At the MS1 level, a neutral S vacancy defect (VS) (next to 3 Cd and 1 Hg) in trigonal Cd3Hg2ZnS6 (space group #156) (supercell of 48 atoms) shows a calculated max. energy gap near EF of 0.930 eV and a calculated occupied-unoccupied gap of 0.930 eV. According to HSE06, substitutional Cr on the Zn site (CrZn) in hexagonal ZnTe (space group #186) (1 of 18 replaced) has a calculated max. energy gap near EF of 1.477 eV, a calculated occupied-unoccupied gap of 0.000 eV, a net spin magnetic moment per cell of 4 Bohr magnetons and a maximum atom-resolved spin moment of 3.873 Bohr magnetons. When ZnTe (P63mc) is measured, the band gap is 2.3 eV (nanostructure, micro-photoluminescence of single nanowires at room temperature). According to HSE06, monoclinic Ga5AlPAs5 (space group #8) has a calculated max. energy gap near EF of 1.648 eV and a calculated occupied-unoccupied gap of 1.648 eV. At the HSE06 level, In substituting for Ga (site 1 of 5) in Ga5AlAs4Sb2 (space group P3m1) (1 in 20) shows a calculated max. energy gap near EF of 0.367 eV and a calculated occupied-unoccupied gap of 0.367 eV.